Simulation summary

With HSE, we obtain for Sr6AsN2Cl3 [C2/m] a calculated band gap of 2.51 eV.
With r²SCAN, we obtain for TiFeCoIn [F-43m, no. 216] a calculated band gap of 0.00 eV.
With HSE, we obtain for EuAl2Si2 [P-3m1, no. 164] a calculated band gap of 0.00 eV.
With HSE, we obtain for NiInO3 [R3c, no. 161] a calculated band gap of 0.00 eV.
With r²SCAN, we obtain for Cs2Pa3UO12 [R-3m] a calculated band gap of 0.00 eV.
With r²SCAN, we obtain for VSbS2 [C2/c, no. 15] a calculated band gap of 0.00 eV.
With HSE, we obtain for C13H14FNO6 [P-1, no. 2] a calculated band gap of 3.60 eV.
Calculations on CsRb2NpO5 [Immm, no. 71] with r²SCAN yield a calculated band gap of 1.32 eV.
Calculations on Na6SrBr8 [Fm-3m, no. 225] with HSE yield a calculated band gap of 5.50 eV.
Calculations on Ba2GeS3F2 [Pnma] with HSE yield a calculated band gap of 3.79 eV.
As measured, PrN (Fm-3m) has a smallest direct gap of 1.03 eV (optical absorption edge). Calculations on rock salt praseodymium nitride with HSE (remark: 4f levels left out) yield a calculated band gap of 0.54 eV.
Calculations on CaMg11Rh [C2/m, no. 12] with r²SCAN yield a calculated band gap of 0.00 eV.
Calculations on Zr2TiIr3 [Imma] with r²SCAN yield a calculated band gap of 0.00 eV.
Calculations on Sr2Rh3IrSn4 [P-4m2, no. 115] with HSE yield a calculated band gap of 0.00 eV.
With r²SCAN, we obtain for LaNiCuGa2 [P4/nmm, no. 129] a calculated band gap of 0.00 eV.
With HSE, we obtain for KEuP3O9 [P-6c2] a calculated band gap of 2.62 eV.